Calculated properties

* Mo₂SSe₃ in P3m1, No. 156: GFN1-xTB (tight binding) (remark: doubtful: it relaxed to a cell whose proportions differ from the given one's by over 8%) volume 19.6 Å³/atom
* ideal beta-cristobalite germanium dioxide, under 1.5 GPa: PBE volume 21.0 Å³/atom [lab value: GeO2 (P42/mnm) at ambient pressure: volume = 9.26 Å³/atom (diffraction)]
* R8 Si in R-3, -0.5% biaxial strain in the (0001) plane: spline MEAM (force field) (remark: doubtful: this method may have relaxed the cell to another structure than the given one) volume 17.1 Å³/atom [lab value: unstrained Si (Fd-3m): volume = 20.02 Å³/atom (300 K, diffraction)]
* hafnium zirconium oxide (HfZr₃O₈) in Cmmm, No. 65: MACE-MPA-0+D3(BJ) (machine-learned potential) volume 13.0 Å³/atom
* SbFeO₃ in R3m, No. 160, uniaxial strain ∥ [0001]: +1.5%: r2SCAN volume 13.2 Å³/atom
* tantalum niobium nitride (TaNb₃N₄) in P6̄m2, No. 187: MACE-MPA-0 (machine-learned potential) volume 10.9 Å³/atom
* silver lithium tantalum sulfide (AgLiTa₂S₆) in Cmmm, No. 65: r2SCAN volume 20.1 Å³/atom
* Lu₃NiGa₅ intermetallic in P6̄2m, No. 189: MS2 volume 17.6 Å³/atom
* stannite copper zinc germanium sulfide: PBEsol volume 18.2 Å³/atom
* ScInAl2O6 in P-3m1, -2% uniaxial strain along [11-20]: SevenNet-0 (machine-learned potential) volume 10.9 Å³/atom
* Hg₅S₄Se in Imm2, No. 44: PBEsol volume 26.2 Å³/atom
* InB₇P₈ in Pmm2, No. 25: GFN1-xTB (tight binding) volume 17.0 Å³/atom
* Bi₃SbTe₆ in R3m, No. 160: PET-MAD-S 1.6+D3(BJ) (machine-learned potential) volume 34.4 Å³/atom
* TaMoS4 in P-6m2: LDA volume 17.5 Å³/atom
* Zr₂PO in R3̄m, No. 166, under 7.5 GPa: SevenNet-l3i5 (machine-learned potential) volume 14.6 Å³/atom
* scandium indium gallium oxide (ScInGa₂O₆) in P3̄m1, No. 164: PBEsol volume 11.3 Å³/atom
* Ge in P63/mmc: r2SCAN volume 18.8 Å³/atom [lab value: Ge (Fd-3m): volume = 22.64 Å³/atom (298 K, diffraction)]
* CaTl2Si2 in P4mm, +1% biaxial strain in the (110) plane: PBEsol volume 28.9 Å³/atom
* TiTaMo₆ intermetallic in P4/mmm, No. 123: PBE volume 16.0 Å³/atom
* AgAlSSe in R3m, No. 160, +1.5% isotropic strain within the (0001) plane: r2SCAN+D3(BJ) volume 23.4 Å³/atom
* GaAlP2 in Cm, +0.8% biaxial strain in the (001) plane: PBE volume 21.2 Å³/atom
* RuB₄ (ruthenium tetraboride) in Pnnm, No. 58, under 6 GPa: MACE-MPA-0 (machine-learned potential) volume 7.9 Å³/atom
* Bi₂Te₂ClI in P3m1, No. 156: PBE+D3(BJ) volume 34.8 Å³/atom
* lithium aluminum tin phosphide (LiAlSn₂P₄) in I4̄, No. 82, under 3 GPa: PBE+D3(BJ) volume 21.6 Å³/atom